Calculated properties

Ba$_4$SbICl$_4$ in Cm was studied in DFT (r2SCAN) (remark: without LO-TO splitting), where its ω$_{max}$(Γ) equals 187 cm⁻¹.
Within DFT (r2SCAN), Mg3CdZn2Se6 in P3m1 (remark: without LO-TO splitting) is found to have an ω$_{max}$(Γ) of 328 cm⁻¹.
Within DFT (LDA), Ir2ZnGa in P4/mmm (remark: without LO-TO splitting) is found to have an ω$_{max}$(Γ) of 264 cm⁻¹.
Within DFT-PBEsol, Ra$_2$AsI in R$\bar{3}$m (-3% uniaxial strain along [11-20], other dimensions held) (remark: without LO-TO splitting) is found to have an ω$_{max}$(Γ) of 135 cm⁻¹.
Within HISS, CaScLi$_2$Ga$_2$ in P$\bar{3}$m1 (on the lattice of CaScCu2Ga2) (remark: without LO-TO splitting) is found to have an ω$_{max}$(Γ) of 476 cm⁻¹.
Within PET-OMAD-S (machine-learned potential), Ti2GaGe3 in Amm2 (remark: without LO-TO splitting) is found to have an ω$_{max}$(Γ) of 289 cm⁻¹.
Within DFT-PBEsol, TiO$_2$ (titanium dioxide) in Pna2$_1$ (+1% uniaxial strain along [010]) (remark: without LO-TO splitting) is found to have an ω$_{max}$(Γ) of 994 cm⁻¹. Measurements on unstrained TiO2 (rutile, P42/mnm) find a highest zone-centre phonon of 826 cm⁻¹ (Raman).
LaHfNi$_2$Ge$_2$ in P$\bar{3}$m1 was studied in MACE-MPA-0 (machine-learned potential) (remark: without LO-TO splitting), where its ω$_{max}$(Γ) equals 213 cm⁻¹.